First-principles data

compound & symmetry & system & theory & remark & result & measured \\
\hline
In2Al2AsP3 & P3m1 & - & HSE06 hybrid DFT & - & mean atomic volume 24 Å3/atom & - \\
Hf2Zr3Zn & P4/mmm & - & DFT (PBEsol) & - & bulk modulus K 103 GPa & - \\
AlSn3C3N & Pm & - & HSE06 hybrid DFT & - & calculated electronic band gap 1.8 eV & - \\
Al4NP2Sb & P-4m2 & -0.8% biaxial strain in the (110) plane & DFT (PBEsol) & - & lowest optical-branch frequency at the BZ center (negative for an imaginary mode) 55.18 cm^-1 & - \\
Rb4HClBr2 & P2/m & -3% uniaxial strain along [001] & r2SCAN meta-GGA & - & calculated electronic band gap 4.0 eV & - \\
RbK2ScCl6 & R-3 & +1.5% uniaxial strain along [11-20] & DFT (PBEsol) & - & static dielectric constant 6 & - \\
In2Se (diindium selenide) & P-3m1 & on the lattice of In2Te & r2SCAN-L & - & density of states N(E) averaged over approximately E_F ± 0.2 eV 0.137 states/eV per atom & - \\
CsBaBr3 & Pnma & on the lattice of CsPbBr3 & r2SCAN meta-GGA & - & lowest optical-branch frequency at the BZ center (negative for an imaginary mode) 13.13 cm^-1 & - \\
MgZrCo4 & F-43m & - & DFT (PBEsol) & - & lowest optical-branch frequency at the BZ center (negative for an imaginary mode) 158.4 cm^-1 & - \\
ZnO (zinc monoxide) & F-43m & -1.6% uniaxial strain along [110] & CHGNet 0.3.0 (machine-learned potential) & without LO-TO splitting & highest phonon wavenumber at q = 0 (without LO–TO splitting) 352 cm^-1 & ZnO (P63mc): highest zone-centre phonon = 552 cm⁻¹ (the silent B1 mode, at 10 K, by inelastic neutron scattering, on a single crystal) \\
Al2CO (aluminium monoxycarbide) & R-3m & +0.75% biaxial strain in the (10-10) plane & r2SCAN meta-GGA & - & out-of-plane strain normal to (10-10) -0.366 % & - \\
Li2Bi2O2SSe & P4mm & - & rVV10 & - & calculated smallest direct gap 1.403 eV & - \\